First-principles data

According to r2SCANh, In18Ga17Sn2P35 in Pmm2 (no spin) has a density of 4.56 g/cm³.
According to DFT (r2SCAN), the (20-1) monoclinic Al7Pt4Y3 surface in C2/m, no. 12 has a surface energy of 1.51 J/m².
At the r2SCAN+rVV10 level, monoclinic AuCsTeSe2 in C2/m, no. 12 shows a shear modulus of 7 GPa and a Young's modulus of 18 GPa.
At the DFT (r2SCAN) level, monoclinic In3Zn7Hg2Li3S15 in Cm, no. 8 shows a volume of 20.1 Å³ per atom.
According to DFT (r2SCAN), tetragonal Be3N4Te in I-42m, no. 121 has an energy of formation of -0.49 eV per atom.
As measured, Dy2O3 (Mn2O3 type, Ia-3) has a bulk modulus of 149.51 GPa (polycrystal, 298 K, isothermal, resonance). According to DFT (r2SCAN), monoclinic Dy2O3 in C2/m has a bulk modulus of 161 GPa.
At the DFT (r2SCAN) level, Ti2NbAu2B4 in P21/m shows an energy of formation of -0.76 eV per atom.
According to DFT (r2SCAN), monoclinic NbLi5O5 in C2/m, no. 12 has a volume of 9.7 Å³ per atom.
At the hybrid DFT (HSE06) level, cubic PtSmSb in F-43m, no. 216 (remark: 4f levels left out) shows a calculated least direct gap of 0.89 eV.
According to DFT (r2SCAN), Pd3AuS4 in P42/m has an energy of formation of -0.35 eV per atom.
According to hybrid DFT (HSE06), orthorhombic IrBa2O5 in Pnma, no. 62 has a calculated band gap of 2.01 eV.
According to r2SCAN+rVV10, trigonal Bi2Se in P-3m1, no. 164 has a shear modulus of 18 GPa and a Young's modulus of 45 GPa.
At the DFT (r2SCAN) level, the (111) cubic Ir7Ni surface in Fm-3m, no. 225 (remark: on the NiIr3 side of (111), next to Ir) shows a barrier to splitting adsorbed H2O in r2SCAN of 0.78 eV, a barrier to splitting gaseous H2O in r2SCAN of 0.32 eV, an energy of H2O's fragments side by side in r2SCAN of -0.25 eV and a transition-state energy for splitting H2O in r2SCAN of 0.32 eV.
At the DFT (r2SCAN) level, monoclinic Cu2NaO4 in P2/c, no. 13 shows a calculated least direct gap of 0.24 eV.
According to hybrid DFT (HSE06), Li2Ag3Zn2AlF12 in I41/a has a calculated band gap of 3.86 eV.
According to DFT (r2SCAN), the (103) tetragonal ordered CdSn0.5Si0.5P2 surface in I-4, no. 82 (remark: may be polar) has a surface energy of 0.84 J/m².
According to r2SCAN+rVV10, triclinic K10H(CH3)(CN2)4 in P-1, no. 2 has a density of 2.07 g/cm³, an energy above competing phases of 25 meV/atom and a cohesive energy of 4.05 eV/atom.
According to DFT (PBEsol), monoclinic Sn4RhSm4 in C2/m, no. 12 (remark: 4f moments left out) has a net moment of 0.00 μB per atom.
At the r2SCAN+rVV10 level, trigonal Y3C2 in P-3m1, no. 164 shows a volume of 21.0 Å³ per atom.
According to DFT (r2SCAN), Ta2Ru3Te in I4/mmm has a net moment of 0.00 μB per atom.
According to r2SCAN+rVV10, NaHg2InS4 in I-4 has a density of 5.35 g/cm³ and a cohesive energy of 2.80 eV/atom.
According to DFT (r2SCAN), orthorhombic Co4Mn3Ge6 in Cmm2, no. 35 has a density of 8.05 g/cm³, an energy above competing phases of 116 meV/atom, a cohesive energy of 4.06 eV/atom and a states at Fermi level of 0.28 per eV per atom.
According to r2SCAN+rVV10, rhombohedral ScTlS2 in R-3m, no. 166 has a bulk modulus of 59 GPa.
At the DFT (r2SCAN) level, rhombohedral Hf7Y6P14 in R-3, no. 148 shows an energy of formation of -1.56 eV per atom.
According to r2SCAN+U, triclinic Ba6Mn5V2O42P11 in P1, no. 1 has a volume of 13.3 Å³ per atom.
Measurements on BiSe (Fm-3m) find a volume of 26.87 Å³/atom (diffraction). At the r2SCAN+D4 level, BiSe in R-3m shows a volume of 29.1 Å³ per atom.
According to DFT (r2SCAN), Li2Ba4Si4O12Te in I-42m has a bulk modulus of 61 GPa.
At the DFT (PBEsol) level, NaLi5Zn6V5SbO24 in P1 shows an energy of formation of -2.04 eV per atom.
According to hybrid DFT (HSE06), Ca2Si5N8 in Pmn21 has a calculated least direct gap of 4.32 eV, a density of 3.12 g/cm³ and an energy above competing phases of 37 meV/atom.
According to DFT (r2SCAN), Zn3Ga4Ge6N14 in P3 has a bulk modulus of 172 GPa.
According to r2SCAN+rVV10, the (02-21) rhombohedral Ba2SbF surface in R-3m, no. 166 (remark: perhaps lowered by a distortion) has a surface energy of 0.22 J/m².
At the DFT (r2SCAN) level, the (111) monoclinic Bi2Na6O surface in C2/c, no. 15 (remark: on (111), next to Na and O) shows an energy of H2's fragments side by side in r2SCAN of -0.63 eV.